First-principles data

formula; symmetry; case; method; remark; result; experiment
Pd-Cu-Al compound Pd2CuAl; I4/mmm, tetragonal; (100) face, slab thickness = 12.0 Å; vdW-DF2; doubtful: it includes the strain energy of another functional's geometry; E_surf 1.10 J/m²; -
As1 B1 Ga2 N2; Imm2, orthorhombic; -; DFT-HSE06; -; calculated energy band gap 1.57 eV; -
Ba-Cu-Ga compound BaCuGa2; Cmcm, orthorhombic; (001) face, slab thickness = 10.6 Å; SOGGA; doubtful; density of states N(E) averaged over approximately EF ± 0.2 eV 0.588 states/eV per atom; -
Na2ZrTeO6; R-3; V substituting for Zr, 1 in 4; DFT-r2SCAN; -; "R at 589 nm 12.93 %; 589 nm refractive index 2.115; k at 589 nm 0.110; 193 nm refractive index 2.134; k at 193 nm 1.034"; -
barium lanthanum copper sulfide BaLaCuS3; P21/m, monoclinic; (010) face, slab thickness = 6.1 Å; DFT-PBEsol; -; calculated energy band gap 1.03 eV; -
Gd-Pd-Tl compound GdPdTl; P-62m, hexagonal; (10-10) face, slab thickness = 13.3 Å; HISS; -; calculated energy band gap 0.00 eV; -
O4 Pb1 Se1; P21/c, monoclinic; -; DFT-r2SCAN; -; mean atomic volume 15.1 Å³/atom; volume = 14.95 Å³/atom (diffraction)
indium selenide In2Se; P63/mmc, hexagonal; -; DFT-r2SCAN; -; mean atomic volume 28.0 Å³/atom; -
yttrium scandium antimonide YScSb2; Pmmn, orthorhombic; (010) face, slab thickness = 12.0 Å; DFT-r2SCAN; -; "average nearest-neighbor distance 2.960 angstrom; vertical distance between the film's topmost and bottommost nuclei 9.418 angstrom; minimum interatomic distance 2.878 angstrom"; -
aluminum nitride AlN; -; Ir at the Al position, 1/24 substitution; DFT-PBEsol; -; net μ_spin per cell 2 μB; -
sodium iridium sulfide NaIrS2; P-3m1, trigonal; -; LAK; doubtful: it includes the strain energy of another functional's geometry; E_form -0.91 eV atom⁻¹; -
gallium telluride Ga7Te10; R32, rhombohedral; In at the Ga position (site 1 of 3), 1/14 substitution; DFT-r2SCAN; -; "lattice parameter a 14.60 angstrom; lattice parameter c 18.23 angstrom; average distance from the dopant site to its 4 nearest neighbors 2.797 angstrom; volume change per atom 1.273 %"; -